Computed values

With HSE, we obtain for 2MC-Sb5O7I a volume of 20.8 Å³ per atom. Experimentally, Sb5O7I (P21/c) has a volume of 19.20 Å³/atom (diffraction).
Calculations on hexagonal Laves phase ScFe2 [No. 194] with r2SCAN0 yield a volume of 15.9 Å³ per atom. Measurements on ScFe2 (Fd-3m) find a volume of 14.53 Å³/atom (diffraction).
Calculations on half-Heusler HfPdSn with MS2 yield a volume of 20.6 Å³ per atom. As measured, HfPdSn (F-43m) has a volume of 20.83 Å³/atom (diffraction).
Calculations on MnGeP2 [I-42d] with PBE+D3 (remark: D3 may have made this false) yield a volume of 19.4 Å³ per atom.
With vdW-DF3-opt2, we obtain for Na3VB6O13 [No. 19] a volume of 10.6 Å³ per atom. Experimentally, Na3VB6O13 (P212121) has a volume of 10.77 Å³/atom (273 K, diffraction).
Calculations on ZrIrSn [P-62c] with BLYP yield a volume of 20.4 Å³ per atom. When ZrIrSn (P-62m) is measured, the volume is 18.88 Å³/atom (diffraction).
With optB86b-vdW, we obtain for Fe3Al2Si3O12 [No. 230] a volume of 9.6 Å³ per atom. As measured, it has a volume of 9.54 Å³/atom (100 K, diffraction).
With HSE, we obtain for rubidium metaborate (RbBO2) [No. 167] a volume of 16.5 Å³ per atom. In experiments on it, the volume is 16.12 Å³/atom (293 K, diffraction).
With optB86b-vdW, we obtain for Pb3(B3O7)(NO3) [No. 62] a volume of 13.6 Å³ per atom. Measurements on it find a volume of 13.46 Å³/atom (293 K, diffraction).
Calculations on Fe2P [P-62m] with MS2 yield a volume of 10.8 Å³ per atom. Experimentally, Fe2P (P-62m) has a volume of 11.46 Å³/atom (diffraction).
With BLYP, we obtain for enargite-type copper thiophosphate a volume of 18.9 Å³ per atom. Experiment gives it a volume of 17.52 Å³/atom (diffraction).
Calculations on indium(I) bromide (InBr) [No. 63] with PET-OMat (a learned potential that was trained on PBE), at its own relaxed structure and not DFT's yield a volume of 34.1 Å³ per atom. In experiments on it, the volume is 32.67 Å³/atom (diffraction).